Within DFT (PBEsol), B2PSb (space group P-4m2) (6 GPa) (remark: without LO-TO splitting) is found to have an ω_max(Γ) of 733 cm⁻¹.
Measurements on Ni3Si (Pm-3m) at ambient pressure find a resistivity of 93 μΩ cm (293 K). Within DFT (PBEsol), L12 Ni3Si (1.5 GPa) (remark: doubtful) is found to have a bulk resistivity at room temperature of 35.3 μΩ-cm.
Measurements on Li (Im-3m) find a Poisson's ratio of 0.381 (acoustic pulse-echo). Measurements on Li (cubic, Im-3m) find a transverse speed of sound of 2.706 km/s (0 K). Measurements on Li (phase not stated) find a longitudinal speed of sound of 6030 m/s (83 K). hcp Li (space group P63/mmc) was studied in DFT (PBEsol), where its elastic stiffness constant C33 equals 29.47 GPa, its elastic stiffness constant C44 equals 6.25 GPa, its Γ-point frequency of the computational cell's topmost phonon branch equals 322.4 cm⁻¹, its Poisson's ratio (Hill) equals 0.314, its longitudinal wave velocity of the polycrystalline aggregate equals 6.114 km s⁻¹ and its transverse acoustic velocity v_T in polycrystalline form equals 3.187 km s⁻¹.
Measurements on unstrained ZrO2 (tetragonal, P42/nmc) find a band gap of 5.8 eV. ZrO2 (space group P42/nmc) (+1% uniaxial strain along [110]) was studied in GW (G0W0@LDA), where its calculated E_g equals 5.65 eV.
Measurements on AsB (F-43m) find a band gap of 1.82 eV (zincblende). Within PBE0@PBE, zincblende AsB is found to have a calculated E_g of 2.47 eV.
BaCu2Se2 (space group I4/mmm) (biaxially strained by -1% in the (001) plane) was studied in DFT (PBEsol), where its lowest optical-branch frequency at the BZ center (negative for an imaginary mode) equals 60.58 cm⁻¹.
Within PET-OMAD-S (machine-learned potential), ordered AlAs0.75Sb0.25 (space group I-42m) is found to have a bulk modulus B of 62 GPa.
As measured, Mg2Ge (Fm-3m) at ambient pressure has a band gap of 0.53 eV (300 K, indirect). Within HSE06 hybrid DFT, antifluorite Mg2Ge (space group Fm-3m) (at 4.5 GPa) (remark: doubtful: the step to a band edge, which was taken from another method's bands, may not hold here) is found to have a calculated E_g of 0.48 eV.
Within SCAN, HfSc3N4 (space group Pm-3m) (remark: doubtful: it includes the strain energy of another functional's geometry) is found to have a formation energy from the elements of -2.23 eV per atom.
Experimentally, BP (F-43m) has an electron mass of 0.67 m_e (zincblende, 300 K). zincblende BP was studied in GFN1-xTB (tight binding), where its electron effective mass equals 0.52 m_0.
3R-CaSi2 (space group R-3m) (+2.4% uniaxial strain along [1-100]) was studied in PET-OMat-S (machine-learned potential), where its E_strain equals 4.678 meV/atom and its uniaxial stress (tension positive) equals 2.651 GPa.
CNTiV (space group P3m1) was studied in DFT (PBEsol), where its volume equals 9.3 Å³/atom.
In experiments on ZnSe (F-43m), the volume is 22.55 Å³/atom (diffraction). zinc-blende ZnSe (space group F-43m) was studied in r2SCAN meta-GGA, where its volume equals 22.7 Å³/atom.
AgCo2W (space group P4/mmm) (with the lattice vectors of TaCo2Ag) was studied in DFT (PBEsol) (remark: without LO-TO splitting), where its ω_max(Γ) equals 254 cm⁻¹.
2H-SiC (space group P63mc) was studied in EDIP (force field), where its lowest optical-branch frequency at the BZ center (negative for an imaginary mode) equals 304.3 cm⁻¹.
In the lab, Ti (P63/mmc) at ambient pressure shows a Poisson's ratio of 0.34 (>99% purity), a longitudinal speed of sound of 6.07 km/s (polycrystal, 295 K) and a transverse speed of sound of 3125 m/s (298 K). In the lab, Ti (hcp, P63/mmc) at ambient pressure shows a C13 of 69 GPa (single crystal, 298 K), a C33 of 181 GPa and a C44 of 46.27 GPa (single crystal, 298 K). hcp Ti (10 GPa) was studied in DFT (PBEsol), where its elastic stiffness constant C13 equals 112.5 GPa, its elastic stiffness constant C33 equals 245.6 GPa, its elastic stiffness constant C44 equals 39.86 GPa, its Poisson's ratio (Hill) equals 0.363, its longitudinal wave velocity of the polycrystalline aggregate equals 6.451 km s⁻¹ and its transverse acoustic velocity v_T in polycrystalline form equals 2.988 km s⁻¹.